Simulation summary

* Nb2Mn (space group P-3m1): PET-OMat-S (machine-learned potential) (remark: without LO-TO splitting) top optical phonon 258 cm-1
* ZrGeO4 (space group I41/amd): MACE-MPA-0 (machine-learned potential) (remark: without LO-TO splitting) top optical phonon 836 cm-1; vs experiment: ZrGeO4 (I41/a): highest zone-centre phonon = 802 cm⁻¹ (powder, Raman spectroscopy)
* In3GaN2As2 (space group Cm): r²SCAN energy of formation -0.16 eV/atom
* Ir₄Co₄Si₃Ge (space group Pm): PBEsol density of states within about 0.4 eV of the Fermi level 0.808 states/eV per atom, spin polarisation near the Fermi level -6.56 %, largest spin moment on one atom 0.493 μB
* BaVAsO6 (space group P312): MS0 calculated band gap 1.92 eV
* FePt₆Cu (space group P4/mmm): PBEsol lattice constant a 3.852 Å, lattice constant c 7.667 Å, density 18.83 g/cm³, mean distance to the nearest neighbour 2.712 Å
* InGaTe₂ (space group I222): LDA (remark: doubtful: it includes the strain energy of another functional's geometry) energy of formation -0.21 eV/atom
* Pd₃Al (space group Fm3̄m): BLYP (remark: doubtful: it includes the strain energy of another functional's geometry) energy relative to the Pm-3m structure 10.38 meV/atom